crystal, space group, functional, result, experiment
rhombohedral Br6 In2 Rb1 U1, R3, r2SCAN+U, site moments (U) 2.78 μB, -
FeInUS3, Cmcm, DFT-r2SCAN, site moments (Fe) 3.03 μB; site moments (U) -2.06 μB, -
Rb2CoF6, Fm-3m, r2SCAN+U, site moments (Co) 0.91 μB, -
Fe10OF19, Amm2, r2SCAN+U, site moments (O) 0.12 μB, -
UCuAsN, P4/nmm, DFT-r2SCAN, site moments (U) 1.12 μB; site moments (Cu) -0.07 μB; site moments (As) -0.09 μB; site moments (N) -0.13 μB, -
orthorhombic iron hemiboride (Fe₂B), Fddd, DFT-r2SCAN, site moments (B) -0.16 μB, -
tetragonal Cr1 Hf2 Pt9, P4/mmm, DFT-r2SCAN, site moments (Cr) 3.37 μB, -
rhombohedral Al1 F12 K2 Zn3, R-3m, DFT-r2SCAN, site moments (Zn) 0.13 μB, -
YSc2Mg3, P4/mmm, DFT-r2SCAN, site moments (Y) 0.06 μB, -
tetragonal Cr1 Nb1 Ta4, P4/mmm, DFT-r2SCAN, site moments (Cr) 0.92 μB, -
orthorhombic Cu1 Mn1 Sb2 Se5, Cmc2₁, r2SCAN+rVV10, site moments (Cu) -0.08 μB; site moments (Mn) 4.00 μB, -
spinel CdCr2S4, Fd-3m, DFT-r2SCAN, site moments (Cr) 2.81 μB; site moments (S) -0.07 μB, "ordered moment = 3 μB (normal cubic spinel, single crystal, for Cr, 2 K, SQUID magnetometry)"
orthorhombic Pd1 Ta2 Ti5, Fmm2, DFT-r2SCAN, site moments (Ta) -0.06 μB, -
orthorhombic Bi2 Na1 Rb2 Zn1, Ibam, r2SCAN+rVV10, site moments (Bi) 0.12 μB, -
tetragonal Ga2 Ir1 Sr1 Zn1, P4/mmm, DFT-r2SCAN, site moments (Sr) 0.06 μB; site moments (Ir) 0.10 μB, -
orthorhombic Al1 Fe2 Pd6, Fmmm, DFT-r2SCAN, site moments (Fe) 3.43 μB, -